Calculated properties

Formula	Symmetry	Case	Theory	Cell volume per atom [Å3/atom]	measured
monoclinic BaHBrCl	Pm	-	GGA-PBEsol	25.8	-
trigonal LiFeO6Cl	P312	-	TM	9.5	-
Pb5Se4Te	R-3m	at 2 GPa	PET-MAD-S 1.6 (machine-learned potential)	29.5	-
Ra2ZrSnO6	Fm-3m	-	HISS+SOC	14.6	-
orthorhombic Y2S3 (diyttrium trisulfide)	Fddd	-	r²SCAN	26.1	Y2S3 (P21/m): volume = 23.57 Å³/atom (293 K, diffraction)
tetragonal Ti4PdHg	P4/mmm	-	TM	16.9	-
rhombohedral Si3Ge3N8	R-3m	-	r2SCAN+D3(BJ)-ATM	9.0	-
trigonal GaAl5PAs5	P3m1	-2.4% (0001) biaxial strain	r²SCAN	21.6	-